Calculated properties

Q: What does SevenNet-0 (machine-learned potential) give for TiCoSi (#189)?
A: The volume per atom is 13.0 Å3/atom.

Task: estimate the HSE06@PBE result for WTeO6 (#148) (+3% (0001) biaxial strain).
Answer: calculated E_gap 2.86 eV

Task: estimate the SevenNet-l3i5 (machine-learned potential) result for zinc-blende cadmium(II) sulfide (+2% [111] uniaxial strain).
Answer: strain energy 1.977 meV per atom and axial stress under uniaxial loading (tensile positive) 1.243 GPa

Task: estimate the SCAN result for TaSn2S4Se2 (P-3m1) (remark: doubtful: it includes the strain energy of another functional's geometry).
Answer: E_form -0.57 eV atom⁻¹

Task: estimate the PET-MAD-S 1.6 (machine-learned potential) result for BaCa2F6 (#164).
Answer: volume per atom 15.6 Å3/atom

Task: estimate the r2SCAN result for CuAu-ordered In0.5Ga0.5P (remark: without LO-TO splitting).
Answer: ω_max(Γ) 345 1/cm
In the lab, In0.5Ga0.5P (alloy, F-43m) shows a highest zone-centre phonon of 372 cm⁻¹ (infrared transmission).

Q: What does PBE give for an ultrathin sheet of ordered HfS1.5Se0.5 (remark: without LO-TO splitting)?
A: The ω_max(Γ) is 311 1/cm.

Q: What does CHGNet 0.3.0 (machine-learned potential) give for RuIr (P-6m2) (-2.4% biaxial strain in the (0001) plane)?
A: The strain energy is 18.08 meV per atom and the average in-plane stress (tensile positive) is -9.575 GPa.

Task: estimate the r2SCAN result for BaHg3 (Pm-3m).
Answer: calculated E_gap 0.00 eV

Q: What does LDA give for ordered Sn0.25Si0.25Ge0.5 (#115) (-2% [100] uniaxial strain) (remark: without LO-TO splitting)?
A: The ω_max(Γ) is 372 1/cm.

Q: What does PBE+D3(BJ) give for ordered Hf0.5Zr0.5Cl4 (#3) (remark: doubtful)?
A: The electron band mass is 6.75 mₑ.

Task: estimate the PBEsol result for Sc6NiTe2 (P-62m) (-0.8% uniaxial strain along [11-20]).
Answer: volume per atom 20.9 Å3/atom

Task: estimate the PBE result for an ultrathin sheet of BiPSeTe2.
Answer: average nearest-neighbor distance 2.877 Å, height difference Δz between the highest and lowest atoms 6.873 Å, unit-cell edge length a 4.075 Å and average distance from the P site to its 6 nearest neighbors 2.788 Å

Q: What does MACE-MPA-0 (machine-learned potential) give for BiRhO2S (#99)?
A: The elastic stiffness constant C44 is 6.27 GPa and the Poisson's ratio from the Hill-averaged bulk and shear moduli is 0.400.

Q: What does SevenNet-l3i5 (machine-learned potential) give for PbRu2SnO6 (#123) (at 8 gigapascals)?
A: The volume per atom is 12.2 Å3/atom.

Q: What does PBEsol give for CdSiCS (P3m1)?
A: The electron band mass is 0.32 mₑ.

Q: What does MACE-MPA-0 (machine-learned potential) give for Ge6SSe3Te2 (Cm)?
A: The lowest zone-center optical phonon frequency (negative if imaginary) is 36.67 1/cm.

Task: estimate the PBEsol result for Hf2Au (#139) (-1.5% (001) biaxial strain) (remark: without LO-TO splitting).
Answer: ω_max(Γ) 167 1/cm

Q: What does SCAN give for A15 V3Pb (+0.8% [111] uniaxial strain)?
A: The density of states within about 0.2 eV of the Fermi energy is 1.136 states/eV per atom.

Q: What does PBEsol give for PbSiSb2 (#156)?
A: The density of states within about 0.2 eV of the Fermi energy is 0.247 states/eV per atom and the average Fermi velocity is 7.800 10⁵ m/s.

Q: What does r2SCAN give for Ca3Ga (#225) (at 6 gigapascals)?
A: The density of states within about 0.2 eV of the Fermi energy is 0.715 states/eV per atom and the average Fermi velocity is 3.493 10⁵ m/s.

Task: estimate the MACE-MPA-0 (machine-learned potential) result for Bi2FeAlO6 (#146) (remark: not the ground state).
Answer: elastic stiffness constant C44 41.17 GPa, Poisson's ratio from the Hill-averaged bulk and shear moduli 0.300, longitudinal wave speed c_L in a polycrystal 4.592 km/s, shear sound speed (polycrystalline) 2.456 km/s and θ_D from elastic constants 353.2 K

Task: estimate the PET-OMAD-S (machine-learned potential) result for Hf2ZrNbO8 (#25) (+1% [100] uniaxial strain).
Answer: strain energy 0.875 meV per atom and axial stress under uniaxial loading (tensile positive) 2.628 GPa

Q: What does SevenNet-0 (machine-learned potential) give for Rb2ThF6 (#189) (in the K2ThF6 lattice)?
A: The K_0 is 63 GPa.